We ran PET-OMat-S (machine-learned potential) on TiTaSi4 in F222 (+4.5% uniaxial strain along [100]) and found that its E(ε) − E(0) is 24.57 meV atom⁻¹ and its axial stress under uniaxial loading (tensile positive) is 11.48 GPa.
We ran GW (G0W0 from PBE) on ZnSiN2 in R3m (+1.6% biaxial strain in the (0001) plane) and found that its computed min. direct gap is 1.563 eV.
We ran PBE on CoPd in P3m1, #156 (+2% biaxial strain in the (11-20) plane) and found that its average volume per atom is 13.7 Å³ per atom.
When CVW in P3m1, #156 is calculated with PBEsol (remark: doubtful: it includes the strain energy of another functional's geometry), the ΔEf is -0.33 eV/atom.
We ran r2SCAN on Cd4Ni2O7 in Cmce and found that its magnetic moment is 0.15 μB/atom.
We ran PBE on CoCu in R-3m (+1.5% uniaxial strain along [11-20]) and found that its average DOS within approximately ±0.2 eV of the Fermi level is 0.948 states/eV per atom, its avg. Fermi velocity vF is 3.507 10⁵ m/s, its spin polarisation in the vicinity of the Fermi level is -64.37 %, its max. atomic spin moment ms is 1.611 Bohr magnetons, its E(ε) − E(0) is 1.640 meV atom⁻¹ and its axial stress under uniaxial loading (tensile positive) is 2.927 GPa.
We ran PBEsol on CdZnSe2 in R3m and found that its average volume per atom is 25.2 Å³ per atom.
When ordered Hg0.25Cd0.75S0.5Se0.5 in P3m1, #156 (+2% biaxial strain in the (0001) plane, other dimensions held) is calculated with MACE-MPA-0 (machine-learned potential), the E(ε) − E(0) is 6.843 meV atom⁻¹ and the mean biaxial stress (tension positive) is 1.848 GPa.
We ran r²SCAN+rVV10 on ZnSnN2 in R3m (-1% biaxial strain in the (0001) plane) and found that its computed band gap is 0.00 eV.
When O6PbSrTi2 in Fm-3m, #225 (+2% biaxial strain in the (001) plane) is calculated with PBE, the computed min. direct gap is 1.837 eV.
When CdTiO2S in P4/mmm is calculated with SevenNet-0 (machine-learned potential), the compression modulus is 146 GPa.
When AsGaPTl in P3m1, #156 is calculated with PBEsol, the density is 6.357 g/cm³, the average nearest-neighbor distance ⟨dNN⟩ is 2.489 Å, the lattice parameter a is 4.095 Å, the unit-cell parameter c is 6.835 Å and the average of the 4 shortest interatomic distances from the Tl site is 2.607 Å.
We ran RPBE on Co3Fe3Ga2Ni2 in P4mm, #99 (remark: doubtful: it includes the strain energy of another functional's geometry) and found that its ΔEf is -0.14 eV/atom.
When ordered Si0.25Ge0.75 in R3m, #160 is calculated with PET-OMAD-S (machine-learned potential), the ΔEf is 0.01 eV/atom.
We ran PBE on ordered W0.75Mo0.25 in P2/m, #10 and found that its lattice parameter a is 2.760 Å, its unit-cell parameter b is 4.483 Å, its unit-cell parameter c is 5.264 Å, its density is 16.77 g/cm³, its average nearest-neighbor distance ⟨dNN⟩ is 2.747 Å and its conventional unit cell angle β is 100.1 degrees.
We ran RPBE on NaSnZn in P63/mmc, #194 and found that its average DOS within approximately ±0.2 eV of the Fermi level is 0.319 states/eV per atom.
We ran LDA on TiPtS2Se2 in P2/m (remark: doubtful: it includes the strain energy of another functional's geometry) and found that its ΔEf is -0.89 eV/atom.
We ran PBEsol on AlBiFe2O6 in R3, #146 (+1.5% uniaxial strain along [0001]) and found that its lattice parameter a is 5.178 Å, its unit-cell parameter c is 14.06 Å, its density is 6.767 g/cm³, its average nearest-neighbor distance ⟨dNN⟩ is 1.965 Å, its shortest O–X distance (X in the first shell) is 1.912 Å and its longest O–neighbour distance in the first coordination sphere is 2.118 Å.
We ran MACE-MPA-0 (machine-learned potential) on Sb2SnTe4 in I-4m2, #119 and found that its average volume per atom is 34.0 Å³ per atom. Measurements on Sb2SnTe4 (R-3m) find a volume of 31.94 Å³/atom (diffraction).
When a two-dimensional crystal of PtS4Zr is calculated with PBEsol, the average nearest-neighbor distance ⟨dNN⟩ is 2.436 Å, the height difference Δz between the highest and lowest atoms is 3.001 Å, the lattice parameter a is 3.584 Å, the unit-cell parameter b is 5.819 Å and the average of the 6 shortest interatomic distances from the Zr site is 2.547 Å.
We ran LDA on barium dicarbide (BaC2) in I4/mmm, #139 (on the lattice of CaC2) (remark: doubtful) and found that its average DOS within approximately ±0.2 eV of the Fermi level is 0.431 states/eV per atom.
We ran PBE on BiIn2GaO6 in R3 and found that its computed band gap is 1.56 eV.
We ran PBE on ordered Ge0.5Si0.5O2 in P-3m1, #164 (at 6 GPa) and found that its average volume per atom is 18.4 Å³ per atom.
When a two-dimensional crystal of tungsten(IV) telluride (WTe2) is calculated with PET-MAD-S 1.6 (machine-learned potential), the average in-plane Young's modulus of the sheet is 65.93 N/m.